DFT results

We ran r2SCAN+D3 on CaF2·4H2O (C2) and found that its magnetic moment is 0.00 μB/atom. We ran r2SCAN on TiV2O7 (C2/m) and found that its magnetic moment is 0.00 μB/atom. We ran r2SCAN+U on KCo2O3 (Cc) and found that its magnetic moment is 0.17 μB/atom. When K2CuMnF6 (I4/mmm) is calculated with r2SCAN+U, the magnetic moment is 0.40 μB/atom. When MnNb4N5 (Pmm2) is calculated with r2SCAN, the magnetic moment is 0.00 μB/atom. We ran PBE on CsCuWS4 (I-4) and found that its magnetic moment is 0.00 μB/atom. When Co2B (I4/mcm) is calculated with r2SCAN, the magnetic moment is 0.89 μB/atom. Measurements on it find a net moment of 0.54 μB/atom (at a low temperature, by magnetometry, on a single crystal). We ran r2SCAN+rVV10 on MgBe2Se3 (Cc) and found that its magnetic moment is 0.00 μB/atom. We ran PBE on Gd2RuAl3 (P63/mmc) and found that its magnetic moment is 2.38 μB/atom. We ran r2SCAN on Mg3BN3 (P63/m) and found that its magnetic moment is 0.00 μB/atom. We ran r2SCAN+rVV10 on Br2·H2O (C2/c) and found that its magnetic moment is 0.00 μB/atom. When Pd3Tl2BiS (R3m) is calculated with r2SCAN, the magnetic moment is 0.00 μB/atom. We ran PBE on full-Heusler LuPd2Sn and found that its magnetic moment is 0.00 μB/atom. We ran r2SCAN on Hf2Fe3Ge (P63/mmc) and found that its magnetic moment is 0.76 μB/atom. We ran r2SCAN on LiY2Pt (Fm-3m) and found that its magnetic moment is 0.00 μB/atom. When Mn4FeCo7Si4 (Pmm2) is calculated with r2SCAN, the magnetic moment is 1.19 μB/atom.